Computed values

mTASK gives Zn₅OSe₄ in I-4m2, No. 119 a calculated band gap E_g of 2.37 eV.
PBEsol predicts that Ti₂MoCu in P4/mmm, No. 123 (at the lattice parameters of Ti₂MoAl) has a resistivity–mean free path product in the basal plane of 8.984 10⁻¹⁶ Ω m² and a c-axis resistivity scaling figure of merit (ρ_0λ) of 9.460 10⁻¹⁶ Ω m².
PBEsol predicts that Mg₂NBr in R-3m, No. 166 has a mean atomic volume of 15.1 Å³/atom.
r2SCAN gives TiBiS₂ in P-6m2, No. 187 (at the lattice parameters of TiBiSe₂) a mean nearest-neighbour distance of 2.652 Å and a mean S-site bond distance (CN = 3) of 2.525 Å.
HSE06 gives Gd₂Co₂Si₅Ge in Amm2, No. 38 a N(E) within ~0.2 eV of E_F of 0.220 states/eV per atom, a spin polarization around the Fermi energy of 0.11 % and a maximum site-projected spin moment of 7.076 Bohr magnetons.
HSE06 gives Ta₂Nb₃W in R-3m, No. 166 a mean atomic volume of 18.1 Å³/atom.
r2SCAN predicts that fergusonite LuTaO₄ in C2/c, No. 15 (-0.8% (001) biaxial strain) has a mean atomic volume of 11.7 Å³/atom. When unstrained LuTaO4 (P2/c) is measured, the volume is 11.92 Å³/atom (diffraction).
PBEsol gives CaBi₂HfO₆ in R3, No. 146 (at 6 GPa) a calculated band gap E_g of 3.03 eV.
rSCAN gives CsNaLiTaS₄ in I-4, No. 82 a calculated band gap E_g of 2.88 eV.
r2SCAN gives Tl3TaSe4 in I-43m (on the lattice of Tl3TaS4) a lowest zone-center optical phonon frequency (negative if imaginary) of 27.97 cm⁻¹.
PBEsol predicts that MgIn₂SiO₆ in R3, No. 146 has a static dielectric constant κ of 12.9.
GFN1-xTB (tight binding) gives Al₃P₂As in P3m1, No. 156 (under uniaxial strain of +1.5% in the [1-100] direction) a mean atomic volume of 21.6 Å³/atom.
evGW@r2SCAN predicts that Sc₃In₂GaN₆ in P3m1, No. 156 (applied [1-100]–[0001] shear of +2.25%) has a calculated band gap E_g of 2.33 eV.
rVV10 gives Ir₂SOCl₂ in Pm, No. 6 a maximum zone-centre phonon frequency ω_max of the modelled cell of 499.5 cm⁻¹.
HSE06 predicts that LiCuGa2Se4 in I-4 (+1.5% uniaxial strain along [110]) has a calculated band gap E_g of 2.08 eV.
TM gives SrCaNI in P-3m1, No. 164 a mean atomic volume of 24.6 Å³/atom.
r2SCAN+rVV10 gives ordered Sn₀.₅Ge₀.₅O in P4mm, No. 99 (-1.5% (001) biaxial strain) a calculated lowest direct bandgap of 2.080 eV.
r2SCAN predicts that BaLaSn₂O₆ in Fm-3m, No. 225 (at the lattice parameters of BaLaAl₂O₆) (remark: doubtful: the average over energy may be far from the value at the Fermi level itself, and can even change the other way) has a N(E) within ~0.2 eV of E_F of 0.507 states/eV per atom.
r2SCAN predicts that VPd₂Pt in P4/mmm, No. 123 (-0.8% (100) biaxial strain) (remark: without LO-TO splitting) has a maximum zone-center phonon frequency (no LO-TO splitting) of 218 cm⁻¹.
HSEsol+SOC predicts that Y₂HfO₅ in Cmcm, No. 63 has a calculated lowest direct bandgap of 5.786 eV.
MACE-MPA-0 (machine-learned potential) predicts that FeGa₂S₄ in P-42m, No. 111 (at the lattice parameters of FeGa₂Se₄) has a lowest zone-center optical phonon frequency (negative if imaginary) of 96.72 cm⁻¹.
r2SCAN gives SrAl4O7 in C2/c (+1% biaxial strain in the (001) plane) a mean atomic volume of 13.3 Å³/atom. In experiments on unstrained SrAl4O7 (C2/c), the volume is 13.03 Å³/atom (diffraction).
RS-DDH gives SrPb₃Se₄ in Cmmm, No. 65 (at the lattice parameters of SrPb₃S₄) a calculated band gap E_g of 0.73 eV.
PBEsol predicts that AgHg₂BS₄ in I-4, No. 82 has a m_e* of 0.07 m₀.